First-principles data

Mn3Pt2Sn2 (I-42d) by r2SCAN meta-GGA => mass density 10.49 g/cc, E_hull (compound itself excluded from the hull) -22 meV/atom, crystal binding energy relative to isolated atoms 4.45 eV atom⁻¹, D(EF) 0.17 per eV per atom
NiO (P63/mmc) by r2SCAN meta-GGA => mass density 6.82 g/cc, E_hull (compound itself excluded from the hull) 68 meV/atom, crystal binding energy relative to isolated atoms 4.85 eV atom⁻¹ [expt.: NiO (Fm-3m): cohesive energy 915 kJ/mol (heats of formation); NiO (bunsenite, Fm-3m): density 6.67 g/cm³]
AsI2F3 (I-4) by r2SCAN+D4 => ΔHf -1.4 eV atom⁻¹
RbBiF6 (R-3) by PBE0 => computed direct band gap 6.36 eV, computed Eg (with SOC) 6.40 eV, mass density 4.61 g/cc, E_hull (compound itself excluded from the hull) -92 meV/atom
YMgCo4 (F-43m) by DFT (PBE) => net magnetization 0.8 μB per atom
Ruddlesden-Popper Sr2HfO4, start: r²SCAN by G₀W₀@r2SCAN => lowest direct QP gap from one-shot GW starting from r2SCAN 6.08 eV, r2SCAN-based G0W0 direct–fundamental gap difference 0.16 eV
K2FeCl6 (Fm-3m) by r2SCAN+U+rVV10 => average volume per atom 24 Å³ per atom
La2LuCl9 (P63) by r2SCAN meta-GGA => high-frequency dielectric constant ε∞ (r2SCAN) 2.96
CsRbAu2 (Amm2) by DFT (PBE) => ΔHf -0.3 eV atom⁻¹
Mg2NiCo2O5 (Immm) by r2SCAN+U => average volume per atom 9 Å³ per atom
cubic perovskite TlMnCl3 (Pm-3m) by r2SCAN linear response, Monte Carlo => Néel temperature from linear-response theory 162 K [expt.: TlMnCl3 (phase not stated): Néel temperature 120 K (magnetometry)]
BaMnFe3O7 (Cc) by r2SCAN+U => ΔHf -2.0 eV atom⁻¹
KLaTc2O6 (Pmma) by r2SCAN+rVV10 => max. atomic moment 1.37 Bohr magnetons, volume magnetization μ0M 0.00 T, energy of the lowest non-ferromagnetic order relative to the ferromagnetic state -395 meV per magnetic atom
BiSI (P3m1) by rev-vdW-DF2 => average volume per atom 33 Å³ per atom [expt.: BiSI (Pnma): volume 29.62 Å³/atom (diffraction)]
SrCd2P2 (P-3m1) by r2SCAN meta-GGA => net magnetization 0.0 μB per atom
TeSeO3 (Pnma) by r2SCAN meta-GGA => average volume per atom 15 Å³ per atom